PBEsol gives Fe4CoNi3 (P4mm) (+2.4% biaxial strain in the (100) plane) a net magnetization of 1.68 μ_B/atom. PBE gives KLiMoCl6 (F-43m) a net magnetization of 0.22 μ_B/atom. HSE06 gives Ni3SO6 (R3) (+0.75% equibiaxial strain in (0001)) (remark: not the ground state) a net magnetization of 0.60 μ_B/atom. PBE gives NbCr3C4 (C2/m) (ferromagnetic (010) planes stacked antiferromagnetically) a net magnetization of 0.00 μ_B/atom. PBE gives WCo7 (Pmm2) a net magnetization of 1.08 μ_B/atom. PBE+D3(BJ) predicts that VReS2Se2 (P3m1) (with the lattice vectors of MoReS2Se2) has a net magnetization of 0.11 μ_B/atom. HSE06 predicts that WTi3O8 (C2/m) has a net magnetization of 0.17 μ_B/atom. PBE gives Ta3Mn2FeC (Fd-3m) a net magnetization of 0.55 μ_B/atom. r2SCAN gives SrBVO5 (P3121) a net magnetization of 0.00 μ_B/atom. PBEsol gives indium manganite (R3) (P = 4 GPa) a net magnetization of 0.20 μ_B/atom. WC gives Cu5Co3 (Im-3m) a net magnetization of 0.49 μ_B/atom. PBE gives CsNaMnH6 (F-43m) a net magnetization of 0.33 μ_B/atom. PBEsol predicts that a sheet of MnFeTe2 (-2% uniaxial strain in its plane, at right angles to a shortest lattice vector) has a net magnetization of 0.95 μ_B/atom. WC gives FePdCo2 (I4/mmm) a net magnetization of 1.62 μ_B/atom. LDA predicts that K3FeF6 (Fm-3m) has a net magnetization of 0.50 μ_B/atom. LDA (VWN) gives Ni2MnIn (Fm-3m) a net magnetization of 1.04 μ_B/atom. As measured, Ni2MnIn (Fm-3m) has a saturation moment per atom of 1.028 μB (5 K, SQUID magnetometry). LDA (VWN) predicts that MnZn4 (Im-3m) (remark: not the ground state) has a net magnetization of 0.00 μ_B/atom. r2SCAN predicts that Ti4V2Ag3O13 (C2/m) has a net magnetization of 0.14 μ_B/atom. PBE predicts that Co2Cu2InAl (P-6m2) has a net magnetization of 0.32 μ_B/atom. BLYP gives MnTi2O4 spinel (+1% uniaxial deformation along [110]) a net magnetization of 0.51 μ_B/atom. PBEsol predicts that TiBiFe2O6 (R3) (-2% equibiaxial strain in (0001)) has a net magnetization of 0.02 μ_B/atom. revPBE predicts that CrTiCN (R3m) (+2% equibiaxial strain in (0001)) (remark: not the ground state) has a net magnetization of 0.50 μ_B/atom. revPBE predicts that VTiO4 (Cmmm) has a net magnetization of 0.17 μ_B/atom. SCAN predicts that Sr3Mn2O8 (R-3m) (with the lattice vectors of Ba3Mn2O8) has a net magnetization of 0.31 μ_B/atom.